First-principles data

Sc$_4$Pt$_{12}$B in Im$\bar{3}$m by DFT (r2SCAN) -> average volume per atom 15.4 Å³ per atom
BaPb3Co5Mn3F24 in P1 by hybrid DFT (HSE06) -> average volume per atom 15.3 Å³ per atom
Ba4O(O2)3 in P4mm by hybrid DFT (HSE06) -> net magnetization 0.00 Bohr magnetons per atom
AgCuMgSiTe$_3$Se in P1 by hybrid DFT (HSE06) -> calculated minimum direct band gap 1.83 eV
TlAl$_7$Cr$_8$Sb$_8$O$_{48}$ in Cmm2 by DFT (r2SCAN) (remark: the magnetic order is undecided) -> largest atomic magnetic moment 1.75 Bohr magnetons, volume magnetization μ$_{0M}$ 0.19 T, FM stabilisation energy against the most favourable competing order 0.0 meV per magnetic atom
Cu$_{17}$SiP$_9$(100) in I$\bar{4}$m2 by DFT (r2SCAN) -> surface energy γ 0.93 J/m²
Ir$_6$ZnAl$_5$(001) in Immm by DFT (r2SCAN) -> r2SCAN E$_{ads}$(H$_2$O, molecular) -0.52 eV
Y$_2$Te$_2$S in R$\bar{3}$m by rev-vdW-DF2 -> net magnetization 0.00 Bohr magnetons per atom
NaYB$_4$C$_4$ in I422 by hybrid DFT (HSE06) -> ΔH$_f$ -0.25 eV per atom
TaNb2Re3 in P-3m1, (12-32) surface by DFT (r2SCAN) -> vacuum work function 4.04 eV
V$_4$Mo$_2$C$_5$ in C2/m by DFT (r2SCAN) -> ρ 6.69 g/cm3, formation energy with respect to competing phases 56 meV atom⁻¹, atomization energy per atom 6.62 eV per atom, electronic density of states at the Fermi level N(E$_F$) 0.52 per eV per atom
Ti$_3$N$_4$ (trititanium tetranitride) in C2/m, interstitial hydrogen by DFT (r2SCAN) -> change in cell volume induced by one extra hydrogen atom 0.1 Å3, net spin moment change of the simulation cell after inserting one hydrogen atom 0.00 Bohr magnetons
Fe6AlMoP8Se8 in P1 by r2SCANh -> largest atomic magnetic moment 1.27 Bohr magnetons, volume magnetization μ$_{0M}$ 0.03 T
Ti$_8$P$_9$ in C2/m by DFT (r2SCAN) -> average volume per atom 16.4 Å³ per atom
HfZrAl$_{19}$B$_{42}$ in Pm by DFT (r2SCAN) -> average volume per atom 8.7 Å³ per atom
BaNi$_2$Ge$_2$ in I4/mmm by r2SCAN+rVV10 -> average volume per atom 19.9 Å³ per atom
LiI in Fm-3m by r2SCAN+rVV10 -> average volume per atom 26.6 Å³ per atom [lab value: volume = 27.00 Å³/atom (diffraction)]
Cs$_3$Nb$_9$Sb$_7$ in C2/m by r2SCAN+rVV10 -> average volume per atom 27.0 Å³ per atom
La$_2$Tl$_5$Sn$_3$(010) in Cmmm by DFT (r2SCAN) -> surface energy γ 0.35 J/m²
FePt$_3$Ga$_4$ in R3 by DFT (r2SCAN) -> bulk elastic modulus 158 GPa
CuGa$_3$O$_5$ in C2/m by r2SCAN+U+rVV10 -> bulk elastic modulus 180 GPa
Sc$_5$Ge$_4$(101) in Pnma by DFT (r2SCAN) -> vacuum work function 4.14 eV
Cu2InGaPb4 in Ima2 by DFT (r2SCAN) -> modulus of rigidity (G) 13 GPa, modulus of elasticity in tension 35 GPa
Li$_3$Ge in R$\bar{3}$m by DFT (r2SCAN) -> average volume per atom 15.0 Å³ per atom